Simulation summary

compound; symmetry; system; theory; computed E_gap [eV]; experiment
rhombohedral Sn2GeBr6; No. 166; -; HSE06 hybrid DFT; 2.47; -
orthorhombic PbZnS2; No. 62; -; HSE06 hybrid DFT; 2.53; -
hexagonal HgAsO3; No. 193; -; G0W0 with spin-orbit coupling; 3.42; -
BaCdOTe; Cmc21; -; r2SCAN meta-GGA; 2.04; -
Ra2LaTaO6; R-3; -; HSE06 hybrid DFT; 5.07; -
rhombohedral AgPbBr3; No. 161; -; DD-r2SCANH with spin-orbit coupling; 3.25; -
cubic Ba2CaMoO6; No. 225; -; r2SCAN meta-GGA; 2.50; -
tetragonal Na2SnSb2; No. 122; -; HSE06 hybrid DFT; 1.22; -
PtSi4As2; Cm; -; HSE06 hybrid DFT; 1.00; -
monoclinic V2WO8; No. 8; -; HSE06 hybrid DFT; 2.68; -
orthorhombic ScTeI; No. 59; -; HSE06 hybrid DFT; 1.29; -
LiZrRuSn; F-43m; -; r2SCAN meta-GGA; 0.00; -
monoclinic mercuric tungstate; No. 15; -; HSE06 hybrid DFT; 3.74; -
monoclinic KP7; No. 11; start: r²SCAN; GW (G0W0@r2SCAN); 2.56; -
monoclinic HgHCO3; No. 14; -; HSE06+D3; 4.64; -
monoclinic Li2CoRhO4; No. 10; -; DFT (PBEsol); 0.91; -
orthorhombic dicesium trisulfide; No. 36; -; GW (G0W0@r2SCAN); 3.39; -
monoclinic CsSb2F7; No. 5; -; PBE0; 6.65; -
tetragonal Cu4TiS4; No. 121; -; HSE06 hybrid DFT; 2.38; -
rhombohedral Nb3Mo3Al2; No. 155; -; r2SCAN+rVV10; 0.00; -
orthorhombic tungstyl chloride; No. 42; -; G0W0 with spin-orbit coupling; 4.06; WO2Cl2 (Cc): band gap = 2.8 eV (UV-vis diffuse reflectance)
Li2WO3(TeO3); R3; -; HSE06 hybrid DFT; 4.48; -
triclinic ThTe2I2; No. 2; -; HSE06 hybrid DFT; 1.91; -
tetragonal YScSb2; No. 123; -; r2SCAN meta-GGA; 0.00; -